Calculated properties

1. Mg₃ZnSe₄ (magnesium zinc selenide) [No. 31]: r²SCAN volume 25.4 Å³/atom
2. MnZrO₃ (manganese zirconium oxide) [No. 161]: HSE06 volume 12.1 Å³/atom
3. Ba8Sr8Ti15SnO48 [I4mm]: r2SCANh volume 12.4 Å³/atom
4. GaAlN₂ (gallium aluminum nitride) [No. 33]: r²SCAN volume 10.9 Å³/atom
5. Mn₆GaSnC₂ (manganese gallium tin carbide) [No. 123]: r²SCAN volume 13.3 Å³/atom
6. intermetallic NbZn₃ [No. 139]: r²SCAN volume 15.2 Å³/atom [expt.: NbZn3 (Pm-3m): volume 15.22 Å³/atom (diffraction)]
7. NbV₇C₈ (niobium vanadium carbide) [No. 225], ISPIN = 1: r²SCAN volume 9.2 Å³/atom
8. Hf₂Al₄C₅ (hafnium aluminum carbide) [No. 166]: GGA-PBEsol volume 11.7 Å³/atom
9. NaCuMgTe₂ (sodium copper magnesium telluride) [No. 156]: r2SCAN+rVV10 volume 26.8 Å³/atom
10. LiHf3Se6 [P-3m1]: rev-vdW-DF2 volume 22.6 Å³/atom
11. rhombohedral Bi2Se3 [R-3m], no spin: r2SCAN+D4 volume 29.4 Å³/atom [expt.: Bi2Se3 (R-3m): volume 28.38 Å³/atom (diffraction)]
12. LaMnN₂ (lanthanum manganese nitride) [No. 122]: r²SCAN volume 14.0 Å³/atom
13. Zr₃Al₂N (zirconium aluminum nitride) [No. 213]: r2SCANh volume 16.7 Å³/atom
14. SrPd2Zn4 [P42/mnm]: r²SCAN volume 17.6 Å³/atom
15. Re₂C (rhenium carbide) [No. 194]: r²SCAN volume 11.5 Å³/atom
16. Sr3IrO6 [P21/c]: r²SCAN volume 14.7 Å³/atom